Calculated properties

1. LiErS$_2$ (No. 166): DFT-HSE06 (remark: 4f levels left out) theoretical smallest direct gap 4.08 eV
2. Cu$_2$ZnI$_4$ (No. 82): DFT-HSE06 theoretical smallest direct gap 2.93 eV; vs measured: Cu2ZnI4 (I-42m): band gap = 3.1 eV (film, optical absorption)
3. Ba5Te2O11 (Immm): DFT-HSE06 theoretical smallest direct gap 3.82 eV
4. Li$_2$SnPoO$_6$ (No. 34): DFT-HSE06 theoretical smallest direct gap 2.74 eV
5. K2ZnO2 (Ibam): DFT-HSE06 theoretical smallest direct gap 3.81 eV
6. Hg2BeF6 (C2/c): DFT-HSE06 theoretical smallest direct gap 3.72 eV
7. LiY$_2$O$_2$N (No. 164): DFT-r2SCAN theoretical smallest direct gap 3.03 eV
8. TlCuSb2Se4 (R3m): DFT-HSE06 theoretical smallest direct gap 0.61 eV